Simulation summary

vdW-DF2 run on C28H16N2 (C2/c), at 3 GPa finished: calculated minimum direct energy gap = 1.483 eV
optB86b-vdW run on C₁₆H₈N₂ (P1̄, triclinic) finished: calculated minimum direct energy gap = 1.479 eV
vdW-DF-C09 run on Hf3ZrO8 (P-4m2) finished: calculated minimum direct energy gap = 4.296 eV
DFT (LDA) run on Sr₄Li₃AgTe₄F₄ (I4̄2m, tetragonal), under uniaxial strain of -3% in the [110] direction, other dimensions fixed finished: calculated minimum direct energy gap = 2.236 eV
r2SCANh run on ordered Cd₀.₇₅Hg₀.₂₅Se (Amm2, orthorhombic) finished: calculated minimum direct energy gap = 1.022 eV
DFT-HSE06 run on CaSbO3 (R-3), +4.5% shear strain between [11-20] and [0001] finished: calculated minimum direct energy gap = 3.000 eV, median optical transition energy E_med = 7.949 eV, strain-induced change in total energy = 5.124 meV atom⁻¹, τ_shear = 2.632 GPa
DFT-HSE06 run on Li₄TiS₄ (I4̄2m, tetragonal) finished: calculated minimum direct energy gap = 3.998 eV
DFT-r2SCAN run on ordered Mg₀.₂₅Zn₀.₇₅O (Pm, monoclinic), +1.5% uniaxial strain parallel to [001] finished: calculated minimum direct energy gap = 1.762 eV; vs lab value: Mg0.25Zn0.75O (alloy, wurtzite, P63mc): band gap = 3.8 eV (film, 300 K, optical absorption)
EV93 run on Cd₂Hg₃ZnS₆ (Cm, monoclinic) finished: calculated minimum direct energy gap = 0.874 eV
HSE06+D3 run on GeH3Cl (Cmc21), at 4 GPa finished: calculated minimum direct energy gap = 6.040 eV
DFT-HSE06 run on SrSn₂Se₃ (Immm, orthorhombic) finished: calculated minimum direct energy gap = 1.186 eV
DFT-HSE06 run on Rb2ZnSnTe4 (I-42m) finished: calculated minimum direct energy gap = 1.924 eV, hole effective mass (harmonic mean over directions) = 0.681 mₑ